Calculated properties

AgCd2AlTe4 in I-42m, no. 121
functional: DD-RSH-CAM with spin-orbit coupling
calculated band-gap energy: 1.92 eV

beta-NbON
functional: G0W0 with spin-orbit coupling
calculated band-gap energy: 2.49 eV
lab value: NbON (P21/c): band gap 2.1 eV (film)

In2O(PO4) in P-1, no. 2
functional: HSE06
calculated band-gap energy: 3.45 eV

La3NbO7 in Pnma
functional: HSE06
calculated band-gap energy: 4.62 eV
lab value: La3NbO7 (phase not stated): band gap 3.9 eV (powder)

TlCuZrTe3 in Cmcm, no. 63
functional: HSE06
calculated band-gap energy: 0.29 eV

V3Al2O in P4132, no. 213
functional: r²SCAN
calculated band-gap energy: 0.00 eV

CaNi3Cu2 in P6/mmm, no. 191
functional: r²SCAN
calculated band-gap energy: 0.00 eV

BaBi2O6 in P-31m, no. 162
functional: G0W0 with spin-orbit coupling
calculated band-gap energy: 3.24 eV
lab value: band gap 2.6 eV (powder, 295 K, diffuse reflectance)

AgMg2InS4 in Pmn21
functional: r²SCAN
calculated band-gap energy: 2.26 eV

Zn2TeS in Cm, no. 8
functional: DD-RSH-CAM with spin-orbit coupling
calculated band-gap energy: 2.48 eV
lab value: ZnS0.5Te0.5 (alloy): band gap 2.36 eV

Rb2Ge2S5 in C2/c, no. 15
functional: r²SCANh
calculated band-gap energy: 3.61 eV

Ba3RuO6 in P21/c, no. 14
functional: HSE06
calculated band-gap energy: 1.36 eV

CaVO2 in I41/amd
functional: HSE06
calculated band-gap energy: 3.41 eV

MgHgSe2 in Pmn21, no. 31
functional: HSE06
calculated band-gap energy: 1.30 eV

InSnTe in R-3m, no. 166
functional: HSE06
calculated band-gap energy: 0.35 eV

chalcopyrite-type CuPN2
functional: HSE06
calculated band-gap energy: 3.25 eV